DFT results

- alpha-quartz germanium(IV) oxide (P3₂21, No. 154), (0001) surface plane, 5.7 Å thin film: DFT-HSE06 ionization potential 9.31 eV
- LaYO₃ (lanthanum yttriate) (C2/m, No. 12), (001) surface plane, 11.4 Å thin film: DFT-HSE06 ionization potential 5.83 eV
- AuBr (P42/ncm), sheet, 3 layers: PBE+D3(BJ) ionization potential 5.29 eV
- MoSeTe (P-3m1, No. 164), 2D sheet, 1L: DFT (LDA) (remark: doubtful) ionization potential 4.98 eV
- ordered SrHf₀.₅Ti₀.₅O₃ (I4/m, No. 87), (100) surface plane, 11.2 Å thin film: DFT-PBEsol ionization potential 6.24 eV
- β-PtI2 (P21/c), (010) surface, 17.0 Å film: DFT-PBE ionization potential 5.44 eV
- SnAsSe₃ (R-3, No. 148), 2D sheet, N = 2 layers: rev-vdW-DF2 ionization potential 5.35 eV
- cassiterite (tin(IV) oxide), (100) surface plane, 11.9 Å thin film: PBE0@PBE ionization potential 9.72 eV [experiment: SnO2 (rutile, P42/mnm): ionisation energy 8.5 eV]
- double perovskite TiLa₂MgO₆, (010) surface plane, 11.1 Å thin film: DFT-PBE ionization potential 5.74 eV
- ZnCd₂SeTe₂ (Imm2, No. 44), (010) surface plane, 8.8 Å thin film: PBE0@PBE ionization potential 6.08 eV
- Al₆As₅P (P31m, No. 157), (10-10) surface plane, 18.1 Å thin film: WC ionization potential 5.24 eV
- ZnWO4 (P2/c), (010) surface, 5.8 Å film: DFT-PBEsol ionization potential 7.40 eV